DFT results

| Formula | Symmetry | Case | Functional | Remark | Result | lab value |
|---|---|---|---|---|---|---|
| rhombohedral Mg<sub>7</sub>S<sub>2</sub>Se<sub>3</sub>Te<sub>2</sub> | R3m, no. 160 | under biaxial strain of +1% in the (0001) plane | DFT (r2SCAN) | - | lowest optical phonon frequency at Γ (imaginary shown as negative) 25.84 cm⁻¹ | - |
| trigonal CdZn<sub>3</sub>S<sub>3</sub>Te | P3m1, no. 156 | pressurized to 0.5 GPa | MACE-MPA-0 (machine-learned potential) | without LO-TO splitting | highest Γ-point phonon frequency 301 cm⁻¹ | - |
| orthorhombic ordered Hf<sub>0.5</sub>Ti<sub>0.5</sub>Ni<sub>3</sub> | Cmmm, no. 65 | - | r²SCAN+rVV10 | - | formation energy per atom -0.40 eV atom⁻¹ | - |
| HfCuSn | P-6m2 | - | DFT (PBEsol) | - | formation energy per atom -0.29 eV atom⁻¹ | - |
| Ag4InSn3Sb4 | Pm | - | PET-OMAD-S (machine-learned potential) | - | formation energy per atom 0.04 eV atom⁻¹ | - |
| rhombohedral Sb<sub>2</sub>S<sub>2</sub>Se | R-3m, no. 166 | under biaxial strain of -2.25% in the (0001) plane | PBE0-1/3 | - | calculated bandgap 1.89 eV | Sb2S2Se (alloy, Pnma): band gap = 1.42 eV (film, optical transmission) |
| trigonal TaNb<sub>2</sub>Si<sub>2</sub>C<sub>5</sub> | P3m1, no. 156 | - | DFT (r2SCAN) | - | density 6.337 g/cm3; mean nearest-neighbour distance 1.978 Å; length of lattice vector a 3.250 Å; c-axis length 13.84 Å; mean distance between the tantalum site and the 4 closest atoms 2.057 Å | - |
| BaCu2Al | P63/mmc | - | DFT (PBEsol) | without LO-TO splitting | highest Γ-point phonon frequency 322 cm⁻¹ | - |
| hexagonal W<sub>2</sub>GaC | P6<sub>3</sub>/mmc, no. 194 | - | DFT (r2SCAN) | - | density of electronic states g(E) within roughly 0.2 eV on either side of the Fermi level 0.503 states/eV per atom | - |
| antiperovskite Sc<sub>3</sub>InN | Pm-3m, no. 221 | uniaxial strain ∥ [111]: -2% | mBEEF | - | density of electronic states g(E) within roughly 0.2 eV on either side of the Fermi level 0.485 states/eV per atom; strain energy per atom 5.179 meV atom⁻¹; longitudinal stress in uniaxial tension (+) or compression (−) -4.233 GPa | - |
| HfZrS3Te | Cm | -0.75% biaxial strain in the (100) plane | r²SCAN+D3(BJ) | - | length of lattice vector a 14.13 Å; unit cell dimension b 3.706 Å; c-axis length 6.394 Å; density 5.487 g/cm3; mean nearest-neighbour distance 2.588 Å; shortest S nearest-neighbour distance 2.512 Å | - |
| monoclinic Ba<sub>4</sub>AsSe<sub>2</sub>I | P2/m, no. 10 | - | DFT (r2SCAN) | - | lowest optical phonon frequency at Γ (imaginary shown as negative) 48.43 cm⁻¹ | - |
| BaY | P-6m2 | - | DFT-LDA | - | formation energy per atom 0.25 eV atom⁻¹ | - |
| monoclinic K<sub>3</sub>NaZn<sub>2</sub>Se<sub>4</sub> | Cm, no. 8 | - | DFT (r2SCAN) | - | mean distance between the sodium site and the 8 closest atoms 3.304 Å | - |
| tetragonal YHfZn<sub>4</sub> | P4/mmm, no. 123 | - | DFT (PBEsol) | - | atomic volume 17.2 Å^3/atom | - |
| monoclinic Sc<sub>6</sub>P<sub>3</sub>TeSe<sub>2</sub> | C2/m, no. 12 | - | SevenNet-0 (machine-learned potential) | - | compression modulus 81 GPa | - |
| rhombohedral ordered Cd<sub>0.4</sub>Zn<sub>0.6</sub>Te | R3m, no. 160 | - | DFT (PBEsol) | - | C13 28.73 GPa; C33 86.34 GPa; C44 15.59 GPa; ν (Hill average) 0.320; polycrystalline longitudinal sound velocity 3.484 km/s; polycrystalline shear wave velocity 1.792 km/s | - |
| orthorhombic RbCa<sub>2</sub>Cl<sub>5</sub> | Immm, no. 71 | [010]–[100] shear strain: +1.2% | DFT (r2SCAN) | - | strain energy per atom 0.098 meV atom⁻¹; shear stress τ 0.096 GPa | - |
| tetragonal Ti<sub>3</sub>CuAl<sub>2</sub> | P4/mmm, no. 123 | - | optPBE-vdW | - | C33 156.1 GPa; C44 96.61 GPa; Drude ħω_p (rms average over x, y and z) 3.479 eV; intraband plasma frequency ω<sub>p</sub> (E ∥ ab) 3.715 eV; free-carrier plasma energy in the c direction 2.951 eV; orientation-averaged ρλ product 12.92 10⁻¹⁶ Ω m² | - |
| VTiRh6 | P4/mmm | - | PET-MAD-S 1.6 (machine-learned potential) | - | compression modulus 226 GPa | - |
| orthorhombic BaSrPt<sub>2</sub>Ni<sub>2</sub> | Imm2, no. 44 | - | DFT (r2SCAN) | - | calculated bandgap 0.00 eV | - |
| hexagonal Nb<sub>4</sub>B<sub>2</sub>SnO | P-6m2, no. 187 | - | MACE-MPA-0 (machine-learned potential) | - | formation energy per atom -0.72 eV atom⁻¹ | - |
| triclinic LiMg<sub>3</sub>Sc<sub>4</sub>Pt<sub>4</sub> | P-1, no. 2 | - | DFT (r2SCAN) | - | density 7.889 g/cm3; mean nearest-neighbour distance 2.730 Å; length of lattice vector a 5.100 Å; unit cell dimension b 6.977 Å; c-axis length 6.983 Å; mean Mg–neighbor distance (12 nearest neighbors) 2.947 Å | - |
| WPtNi | P4/nmm | - | DFT (r2SCAN) | - | density 17.35 g/cm3; mean nearest-neighbour distance 2.604 Å; length of lattice vector a 2.724 Å; c-axis length 11.29 Å; mean distance between the nickel site and the 12 closest atoms 2.604 Å | - |